C5H11KO8S (P21): calculated and measured properties

Volume: calculated: r2SCAN+rVV10 8.53 Å³/atom | lab: 8.87 Å³/atom (140 K, diffraction)